{"formula": "zinc aluminate spinel", "sg": "Fd-3m, No. 227", "case": "uniaxial strain ε = -1.5% along [110]", "xc": "PET-OMAD-S (machine-learned potential)", "remark": "without LO-TO splitting", "highest-frequency Γ mode without LO–TO splitting [cm⁻¹]": 753, "experiment": "unstrained ZnAl2O4 (Fd-3m): highest zone-centre phonon = 758 cm⁻¹ (single crystal, Raman)"}
{"formula": "In6P2AsSb3", "sg": "P3m1, No. 156", "xc": "r2SCAN", "remark": "without LO-TO splitting", "highest-frequency Γ mode without LO–TO splitting [cm⁻¹]": 310}
{"formula": "ordered In0.75Ga0.25Sb0.5As1.5", "sg": "P3m1, No. 156", "case": "at the lattice parameters of In3GaAl2As6", "xc": "r2SCAN", "remark": "without LO-TO splitting", "highest-frequency Γ mode without LO–TO splitting [cm⁻¹]": 283}
{"formula": "ordered Zr0.25Ti0.75S1.75Se0.25", "sg": "P3m1, No. 156", "case": "at the lattice parameters of ZrSn3S7Se", "xc": "r2SCAN+rVV10", "remark": "without LO-TO splitting", "highest-frequency Γ mode without LO–TO splitting [cm⁻¹]": 343}
{"formula": "PtLa2S", "sg": "R-3m, No. 166", "case": "at the lattice parameters of La2PtSe", "xc": "HSE06", "remark": "without LO-TO splitting", "highest-frequency Γ mode without LO–TO splitting [cm⁻¹]": 184}
{"formula": "Mo2V3", "sg": "R-3m, No. 166", "xc": "SevenNet-0 (machine-learned potential)", "remark": "without LO-TO splitting", "highest-frequency Γ mode without LO–TO splitting [cm⁻¹]": 201}
{"formula": "Zn2AuSrGe", "sg": "I4mm, No. 107", "xc": "PET-OMat-S (machine-learned potential)", "remark": "without LO-TO splitting", "highest-frequency Γ mode without LO–TO splitting [cm⁻¹]": 176}
{"formula": "BaYZn", "sg": "P4/mmm", "xc": "PBEsol", "remark": "without LO-TO splitting", "highest-frequency Γ mode without LO–TO splitting [cm⁻¹]": 133}
{"formula": "P2SSe2", "sg": "C2/m, No. 12", "case": "at the lattice parameters of As2SSe2", "xc": "r2SCAN+D3(BJ)", "remark": "without LO-TO splitting", "highest-frequency Γ mode without LO–TO splitting [cm⁻¹]": 484}
{"formula": "Rh4TiAl3", "sg": "P4/mmm, No. 123", "xc": "PET-OMAD-S (machine-learned potential)", "remark": "without LO-TO splitting", "highest-frequency Γ mode without LO–TO splitting [cm⁻¹]": 382}
{"formula": "ordered Mg0.25Cd0.25Hg0.5Te", "sg": "Pm, No. 6", "xc": "HSE06", "remark": "without LO-TO splitting", "highest-frequency Γ mode without LO–TO splitting [cm⁻¹]": 242}
{"formula": "InLaAg2Si", "sg": "I4mm, No. 107", "xc": "PBEsol", "remark": "without LO-TO splitting", "highest-frequency Γ mode without LO–TO splitting [cm⁻¹]": 301}
{"formula": "ordered Mg0.6Zn0.4Se0.4Te0.6", "sg": "R3m, No. 160", "xc": "r2SCAN", "remark": "without LO-TO splitting", "highest-frequency Γ mode without LO–TO splitting [cm⁻¹]": 321}
{"formula": "rock-salt tin selenide", "case": "uniaxial strain ε = +2.4% along [110]", "xc": "PBEsol", "remark": "doubtful; without LO-TO splitting", "highest-frequency Γ mode without LO–TO splitting [cm⁻¹]": 41}
{"formula": "Mg2C3", "sg": "Pnnm", "case": "-2.4% biaxial strain in the (001) plane", "xc": "LDA", "remark": "without LO-TO splitting", "highest-frequency Γ mode without LO–TO splitting [cm⁻¹]": 1806}
{"formula": "ZnPb2O2Cl2", "sg": "C2/m, No. 12", "xc": "LDA", "remark": "without LO-TO splitting", "highest-frequency Γ mode without LO–TO splitting [cm⁻¹]": 577}
{"formula": "CuAg2Mo2", "sg": "I4mm, No. 107", "xc": "r2SCAN", "remark": "without LO-TO splitting", "highest-frequency Γ mode without LO–TO splitting [cm⁻¹]": 223}
{"formula": "Al2InNAs2", "sg": "P3m1, No. 156", "xc": "PBEsol", "remark": "without LO-TO splitting", "highest-frequency Γ mode without LO–TO splitting [cm⁻¹]": 668}
{"formula": "NbTaBaO6", "sg": "Cm, No. 8", "xc": "PBEsol", "remark": "without LO-TO splitting", "highest-frequency Γ mode without LO–TO splitting [cm⁻¹]": 835}
{"formula": "MoPd4", "sg": "R-3m", "case": "-0.75% biaxial strain in the (0001) plane", "xc": "SevenNet-0 (machine-learned potential)", "remark": "without LO-TO splitting", "highest-frequency Γ mode without LO–TO splitting [cm⁻¹]": 232}
{"formula": "PbSe2 (lead diselenide)", "sg": "I4/mcm, No. 140", "xc": "optB88-vdW", "remark": "without LO-TO splitting", "highest-frequency Γ mode without LO–TO splitting [cm⁻¹]": 248}
{"formula": "BaHfAs2", "sg": "R-3m", "xc": "rev-vdW-DF2", "remark": "without LO-TO splitting", "highest-frequency Γ mode without LO–TO splitting [cm⁻¹]": 191}
{"formula": "Pt3W", "sg": "I4/mmm, No. 139", "case": "P = 5 GPa", "xc": "r2SCAN", "remark": "without LO-TO splitting", "highest-frequency Γ mode without LO–TO splitting [cm⁻¹]": 189}
{"formula": "FeCoAl2", "sg": "Fm-3m", "xc": "EAM (force field)", "remark": "without LO-TO splitting", "highest-frequency Γ mode without LO–TO splitting [cm⁻¹]": 285}
{"formula": "YTiO", "sg": "P4/nmm", "xc": "HSE06", "remark": "without LO-TO splitting", "highest-frequency Γ mode without LO–TO splitting [cm⁻¹]": 353}
{"formula": "Ga7P3As2Sb2", "sg": "R3m, No. 160", "xc": "PET-OMat-S (machine-learned potential)", "remark": "without LO-TO splitting", "highest-frequency Γ mode without LO–TO splitting [cm⁻¹]": 347}
{"formula": "ordered CaS0.5Te0.5", "sg": "P4/mmm, No. 123", "xc": "r2SCAN", "remark": "without LO-TO splitting", "highest-frequency Γ mode without LO–TO splitting [cm⁻¹]": 239}
{"formula": "PtCu2", "sg": "P-3m1", "xc": "r2SCAN", "remark": "without LO-TO splitting", "highest-frequency Γ mode without LO–TO splitting [cm⁻¹]": 248}
{"formula": "CaCu2GeS4", "sg": "I222", "xc": "PBEsol", "remark": "without LO-TO splitting", "highest-frequency Γ mode without LO–TO splitting [cm⁻¹]": 387}
{"formula": "hexagonal Mn3Ge", "case": "-2.4% equibiaxial strain in (11-20)", "xc": "r2SCAN", "remark": "without LO-TO splitting", "highest-frequency Γ mode without LO–TO splitting [cm⁻¹]": 289}
{"formula": "InTl2KBr4", "sg": "P2/m, No. 10", "case": "-2.4% equibiaxial strain in (100)", "xc": "r2SCAN", "remark": "without LO-TO splitting", "highest-frequency Γ mode without LO–TO splitting [cm⁻¹]": 124}
{"formula": "ordered HfPtZn0.5Hg0.5", "sg": "C2/m, No. 12", "xc": "HSE06", "remark": "without LO-TO splitting", "highest-frequency Γ mode without LO–TO splitting [cm⁻¹]": 204}